N₂TaZr in P6̄2m, hexagonal
functional: rMS-RPBEl
volume per atom: 11.5 Å3/atom

Cu₂GeMgTe₄ in I4̄, tetragonal
functional: PET-MAD-S 1.6 (machine-learned potential)
volume per atom: 28.5 Å3/atom

AlB₆Hf₂ in P6/mmm, hexagonal
functional: MS2
volume per atom: 9.4 Å3/atom

AgF₄Sc in P4/mmm, tetragonal
functional: SevenNet-0 (machine-learned potential)
volume per atom: 13.2 Å3/atom

ordered Sn₀.₅Si₀.₅O₂ in Cmmm, orthorhombic, -1% [001] uniaxial strain
functional: r2SCAN
volume per atom: 9.8 Å3/atom

Cu₄FeS₄ in I4̄2m, tetragonal
functional: PBEsol
volume per atom: 16.0 Å3/atom

PbSe₂Te₃Zn₄ in R3m, rhombohedral
functional: PET-MAD-S 1.6+D3(BJ) (machine-learned potential)
volume per atom: 28.7 Å3/atom

Li₂PtSb in F4̄3m, cubic
functional: LDA
volume per atom: 15.1 Å3/atom

AuInTe₂ in P1, triclinic
functional: r2SCAN
volume per atom: 32.6 Å3/atom

O₆SrV₂ in C2/m, monoclinic
functional: HSE06
volume per atom: 16.5 Å3/atom
measured: O6SrV2 (Pnma): volume 12.49 Å³/atom (diffraction)

Be₂HgSSe₂ in P3m1, trigonal
functional: PBEsol
volume per atom: 19.3 Å3/atom

ordered Cd₀.₈Zn₀.₂S in I4̄m2, tetragonal
functional: SevenNet-l3i5 (machine-learned potential)
volume per atom: 24.9 Å3/atom

Ba₃GeO₅ in P4̄3m, cubic
functional: r2SCAN+rVV10
volume per atom: 18.9 Å3/atom

Ti3Sn in Pm-3m, -0.5% uniaxial strain along [111]
functional: r2SCAN
volume per atom: 17.9 Å3/atom

FH₂Na₃ in I4/mmm, tetragonal
functional: r2SCAN
volume per atom: 13.1 Å3/atom

ordered Mg₂RhSn₀.₅Ge₀.₅ in P6̄m2, hexagonal
functional: r2SCAN
volume per atom: 18.3 Å3/atom

MoRh2Zn in P4/mmm
functional: optB86b-vdW
volume per atom: 14.0 Å3/atom

Sn5SSe3Te in R3m, -1.5% uniaxial strain along [0001]
functional: SevenNet-l3i5 (machine-learned potential)
volume per atom: 28.1 Å3/atom

CFKO₃Sr in P6̄m2, hexagonal, (0001)-plane biaxial strain: -2%
functional: SevenNet-0 (machine-learned potential)
volume per atom: 16.1 Å3/atom
measured: unstrained CFKO3Sr (P-6m2): volume 16.07 Å³/atom (293 K, diffraction)

Au₄GaIn₂Sr₂Zn in C222, orthorhombic
functional: MACE-MPA-0 (machine-learned potential)
volume per atom: 23.9 Å3/atom

CuPd2Sn in P4/mmm
functional: PBEsol
volume per atom: 15.1 Å3/atom

Ca2ScBiO6 in R-3
functional: r2SCAN
volume per atom: 13.2 Å3/atom

Ba₂BiO₆Ta in C2/m, monoclinic, -2% [001] uniaxial strain
functional: PBEsol
volume per atom: 15.4 Å3/atom

CoPtF6 in R-3, -1.6% biaxial strain in the (10-10) plane
functional: PBEsol
volume per atom: 12.2 Å3/atom
measured: unstrained CoPtF6 (R-3): volume 12.46 Å³/atom (diffraction)